r²SCAN predicts that Sc₃Se₂S₂ [C2/m] has an elastic stiffness constant C44 of 39.2 GPa, an elastic stiffness constant C55 of 49.2 GPa, an elastic stiffness constant C66 of 50.9 GPa, an elastic stiffness constant C15 of -0.9 GPa, an elastic stiffness constant C25 of -5.7 GPa and an elastic stiffness constant C35 of 23.4 GPa.
r2SCAN+rVV10 gives C₄H₁₀Cl₂N₆O₄Zn [P2₁/c] an atomic volume of 9.9 Å³/atom. Experimentally, it has a volume of 10.23 Å³/atom (diffraction).
r²SCAN gives In₇Cu₅La [Imm2] a L* (CIELAB colour) of 86, an a* value of 1, a CIE b* of 3 and a CIE 1976 a,b chroma of 3.
r²SCAN predicts that FePt4Cu3 [P4/mmm] has a local magnetic moment on Fe of 3.49 μB and a local magnetic moment on Pt of 0.19 μB.
r2SCAN + spin-orbit coupling gives PbNa₄Cl₆ [Cmcm] a spin-orbit-induced spin splitting in the valence band of 0.00 meV, a valence-band spin-splitting constant of 0.00 eV Å, a spin splitting of the conduction band of 0.00 meV and a spin-splitting parameter α of the conduction band of 0.00 eV Å.
r²SCAN predicts that Tc₈N [P3̄m1] has a real part of the dielectric function at 633 nm of 6.5 and an absorptive part ε2 of the complex permittivity for 633 nm light of 34.
r2SCAN+rVV10 predicts that PdK₂I₂Br₂ [Pmm2] has an average K Bader charge of 0.84 e, an average Pd Bader charge of 0.29 e, an average I Bader charge of -0.40 e and an average Br Bader charge of -0.58 e.
r²SCAN predicts that Al₃Cu₈Y₃ [Immm] has a formation enthalpy of -0.32 eV/atom.